1. rutile GeO2 (space group P42/mnm), neutral Ge vacancy, 48-atom cell: r²SCAN calculated widest gap near the Fermi level 2.278 eV, calculated gap between filled and empty levels 0.000 eV [measured: undoped GeO2 (rutile, P42/mnm): band gap 4.68 eV]
2. LiAgTe (space group F-43m), (110) surface, 4.6 Å film: PBEsol calculated smallest direct gap 1.437 eV
3. (100)-oriented t-zirconia surface, film 14.3 angstroms in thickness: PBE calculated smallest direct gap 3.508 eV [measured: ZrO2 (tetragonal, P42/nmc): smallest direct gap 5.87 eV (film, nanostructure, 5 nm layers in Al2O3 nanolaminate, Al2O3 absorption subtracted, optical transmission and reflection)]
4. wurtzite indium phosphide (space group P6_3mc): CHGNet 0.3.0+D3(BJ) (machine-learned potential) volume 25.1 Å³ per atom [measured: InP (F-43m): volume 25.41 Å³/atom (diffraction)]
5. TaWMo2 (space group Fm-3m), (110) surface, 6.7 Å film: PBEsol work function 4.77 eV
6. monoclinic indium oxide (space group C2/m): PBEsol shortest distance between two atoms 2.063 Å
7. 3R-MoSe2 (space group R3m), Cl substituting for Se (site 1 of 2), under -0.75% of biaxial strain in the (0001) plane, 7.14% Cl: PBE+D3(BJ) lattice constant a 3.259 Å, lattice constant c 19.04 Å, mean distance from the doped site to its 3 nearest neighbours 2.478 Å, change in volume per atom -0.209 %
8. orthorhombic VGeSi (space group F222): PBEsol calculated band gap 0.00 eV
9. In3AlGaP5 (space group Cm): PET-MAD-S 1.6 (machine-learned potential) longitudinal speed of sound in a polycrystal 5.299 km/s, transverse speed of sound in a polycrystal 2.956 km/s, elastic Debye temperature 342.4 K
10. monoclinic GaAl3As3Sb (space group Cm): PBE+D3(BJ) (remark: doubtful: it includes the strain energy of another functional's geometry) energy of formation -0.32 eV per atom
11. ordered MoSe0.5S1.5, nanosheet: PBEsol hole mass (harmonic mean over directions) 0.585 m_e
12. Pd2CoCuIn8 (space group P422): r²SCAN density of states within about 0.4 eV of the Fermi level 0.493 states/eV per atom